Computed values

According to r2SCAN+rVV10, Fe2ClI5 in Amm2 has a V/N of 32.0 Å3/atom.
According to PET-OMat-S (machine-learned potential), FeTi2Si2 in C2/m ((001) biaxial strain, ε = -2%) has a V/N of 13.7 Å3/atom.
At the r2SCAN+rVV10 level, HfRh3B in Pm-3m shows a V/N of 13.7 Å3/atom.
At the optB88-vdW level, Tl2InBi3 in P4/mmm shows a V/N of 32.7 Å3/atom.
At the r2SCAN+rVV10 level, Hf2Ni2AlAs in I-42d (uniaxially strained by +1% along [001]) shows a V/N of 16.6 Å3/atom.
At the GGA-PBEsol level, PbZrO3 in R-3c shows a V/N of 14.0 Å3/atom. As measured, PbZrO3 (Pbam) has a volume of 14.25 Å³/atom (300 K, diffraction).
At the LDA level, MgSbTe2Cl in C2/m shows a V/N of 28.8 Å3/atom.
At the PET-OMat-S (machine-learned potential) level, Pd5Ag2Cu2Sn3 in Imm2 (uniaxially strained by +1.2% along [001]) shows a V/N of 16.8 Å3/atom.
According to rVV10, hcp Ar in P6_3/mmc (P = 1 GPa) has a V/N of 30.0 Å3/atom.
According to GGA-PBEsol, BaIrO3 in P6_3/mmc has a V/N of 14.4 Å3/atom. Experiment gives BaIrO3 (Pm-3m) a volume of 13.79 Å³/atom (diffraction).
According to r2SCAN+D3(BJ), MgSc2S4 in R-3m has a V/N of 23.5 Å3/atom. As measured, MgSc2S4 (Fd-3m) has a volume of 21.43 Å³/atom (diffraction).
According to GGA-PBEsol, AgCuAl2Se4 in Amm2 (remark: doubtful: it relaxed to a cell whose proportions differ from the given one's by over 8%) has a V/N of 22.6 Å3/atom.
At the GGA-PBEsol level, TiW2Al6 in C222 shows a V/N of 15.5 Å3/atom.
According to PET-OMat-S (machine-learned potential), AlB2-type TiB2 (uniaxially strained by +3.6% along [11-20]) has a V/N of 8.8 Å3/atom. As measured, unstrained TiB2 (P6/mmm) has a volume of 8.59 Å³/atom (diffraction).
According to r²SCAN, Hf4SnC3 in P63/mmc has a V/N of 14.8 Å3/atom.
According to r²SCAN, Sc2VAsO8 in Amm2 (+2.25% biaxial strain in the (001) plane) has a V/N of 13.2 Å3/atom.
At the r²SCAN level, Sr2PtAuAl12 in I4/mmm shows a V/N of 20.2 Å3/atom.
At the r2SCAN+D3(BJ) level, C18H12ClN3O3 in P-1 (remark: doubtful: the cell isn't fully relaxed) shows a V/N of 9.9 Å3/atom. In the lab, C18H12ClN3O3 (P-1) shows a volume of 10.51 Å³/atom (293 K, diffraction).
At the r²SCAN level, Au3AgIn3Sn2 in C2221 shows a V/N of 23.5 Å3/atom.
At the r2SCAN+D3(BJ) level, Br in I4/mmm shows a V/N of 28.5 Å3/atom. When Br (Cmce) is measured, the volume is 32.57 Å³/atom (123 K, diffraction).
According to SevenNet-0 (machine-learned potential), NaH6PO6 in P2_12_12_1 (P = 7.5 GPa) has a V/N of 8.1 Å3/atom. Experiment gives NaH6PO6 (P212121) at ambient pressure a volume of 9.77 Å³/atom (diffraction).
At the MACE-MPA-0 (machine-learned potential) level, TaRu4Au in F-43m shows a V/N of 15.5 Å3/atom.
According to GGA-PBEsol, SrMgPd2Si2 in P-3m1 has a V/N of 19.0 Å3/atom.
According to PET-MAD-S 1.6 (machine-learned potential), IrPb in P6_3/mmc has a V/N of 21.1 Å3/atom. In experiments on IrPb (P63/mmc), the volume is 19.21 Å³/atom (diffraction).
According to HSE12s, In2Ga2AsSb3 in P3m1 has a V/N of 30.5 Å3/atom.
According to PBEsol+D3, ZnBi2Te in R3m has a V/N of 31.9 Å3/atom.
According to PET-OMat-S (machine-learned potential), Si2CO6 in C2 ((001) biaxial strain, ε = +0.5%) has a V/N of 10.8 Å3/atom.
At the rVV10 level, C5H5NTe3 in P-1 shows a V/N of 15.1 Å3/atom.
According to r2SCAN+rVV10, Cr2NbTe6 in P-31m (remark: not the ground state) has a V/N of 27.3 Å3/atom.
According to r²SCAN, LaAuTe2 in R-3m has a V/N of 30.9 Å3/atom.
According to GGA-PBEsol, NbC in P-6m2 (uniaxially strained by -0.8% along [0001]) has a V/N of 11.3 Å3/atom. When unstrained NbC (Fm-3m) is measured, the volume is 11.16 Å³/atom (diffraction).
At the rVV10 level, C6H6AlIO2 in P-1 (P = 2 GPa) shows a V/N of 10.9 Å3/atom.